DFT results

GGA-PBEsol gives a NaBaP(10$\bar{1}$0) slab in P$\bar{6}$2m, hexagonal (thickness t = 13.6 Å) an electron affinity of 1.80 eV.
PBE+D3(BJ) predicts that an ultrathin sheet of thallium(I) oxide in R$\bar{3}$m, rhombohedral (1L nanosheet) has a calculated minimum direct energy gap of 0.959 eV.
r²SCAN predicts that a neutral F interstitial in Ca3Cu2O4Cl2 in I4/mmm (44-atom cell) has a maximum host-atom displacement of 0.427 angstrom.
GGA-PBEsol predicts that a BaNi$_2$PAs(100) slab in I4mm, tetragonal (thickness t = 4.0 Å) has a WF of 4.50 eV.
PET-OMat-S (machine-learned potential) gives a neutral Co-on-S antisite (4-fold site) in Co9S8 in I4/mmm (34-atom cell, Co-rich) a formation energy E$_f$ of 2.92 eV.
HSE06@PBE predicts that an ultrathin sheet of Al$_6$TeSe$_3$S$_2$ (remark: doubtful) has an ionization energy of 6.39 eV.
r2SCAN+D3(BJ)-ATM gives gallium incorporated on the silicon sublattice (site 1 of 2) in TaSiC$_2$ in P3m1, trigonal (1-in-8 replacement) a DOS near E$_F$ (about ±0.4 eV) of 0.178 states/eV per atom.
PET-OMAD-S (machine-learned potential) predicts that a Cu$_3$Al(010) slab in P2$_1$/m, monoclinic (thickness t = 8.1 Å) has a surface formation energy of 1.74 J m-2.
GGA-PBE gives a hafnium titanate(100) slab in I$\bar{4}$m2, tetragonal (thickness t = 3.9 Å) a calculated band gap of 3.63 eV. Experiment gives HfTiO4 (orthorhombic, Pbcn) an optical gap of 3.42 eV (film, as deposited, indirect allowed transition, XPS Hf:Ti 0.48:0.52, optical absorption).
SevenNet-0 (machine-learned potential) gives SnHfGeSiO8 in P2 a V/N of 10.5 Å^3/atom.
HSEsol predicts that an alpha-germanium(001) slab (d$_{slab}$ = 8.6 Å, hydrogen termination) has an ionization energy of 5.18 eV.
GGA-PBE predicts that an ultrathin sheet of Ge$_2$SeS has an electron affinity of 3.36 eV.
GGA-PBEsol gives a MoCoSi(001) slab in Pnma, orthorhombic (thickness t = 10.4 Å) a DOS near E$_F$ (about ±0.2 eV) of 0.927 states/eV per atom.
LAK gives the (0001) surface of lonsdaleite (carbon) (d$_{slab}$ = 18.7 Å, hydrogen termination) an ionization energy of 3.17 eV.
r²SCAN gives a RuCuAl$_4$(100) slab in I422, tetragonal (thickness t = 5.9 Å) a surface formation energy of 1.81 J m-2.
r2SCAN+rVV10 predicts that WMo$_3$Se$_2$Te$_6$ in Pm, monoclinic has an a-axis length of 6.033 angstrom, a b of 3.483 angstrom and a c-axis lattice parameter of 14.03 angstrom.
HSE06 gives an Al$_5$P$_4$As(100) slab in I$\bar{4}$, tetragonal (thickness t = 17.6 Å) an electron affinity of 4.39 eV.
revPBE predicts that a RhPt(110) slab in P4/mmm, tetragonal (thickness t = 5.8 Å) (remark: doubtful: it includes the strain energy of another functional's geometry) has a surface formation energy of 1.84 J m-2.
GGA-PBE predicts that an InAl$_4$P$_3$As$_2$(010) slab in Cm, monoclinic (thickness t = 6.0 Å) has a surface formation energy of 0.78 J m-2.
vdW-DF-C09 predicts that a (10-10) film of ZrN (about 8 Å thick, with Mo for the outermost Zr) has a DOS near E$_F$ (about ±0.2 eV) of 0.607 states/eV per atom, a spin polarization ratio near the Fermi energy of 2.60 % and a largest on-site spin moment of 0.399 μ_B.
PBE+D3(BJ) predicts that Pt3TeSSe4 in Cm has a formation energy from the elements of -0.38 eV per atom.
PET-MAD-S 1.6 (machine-learned potential) predicts that the (100) surface of WGeSi in I4mm (6.6 Å film) has a surface formation energy of 2.45 J m-2.
GGA-PBE predicts that an ultrathin sheet of orthorhombic germanium selenide (3L) has a calculated minimum direct energy gap of 0.918 eV. Measurements on GeSe (Pnma) find a smallest direct gap of 1.52 eV (nanostructure, 4 layers, diffuse reflectance).
PET-MAD-S 1.6 (machine-learned potential) predicts that a neutral vacancy on the tantalum sublattice in TaW$_2$Mo$_2$N$_5$ in P$\bar{6}$m2, hexagonal (40-atom cell, μ$_i$ = μ$_i$(pure element)) has a formation energy E$_f$ of 0.78 eV.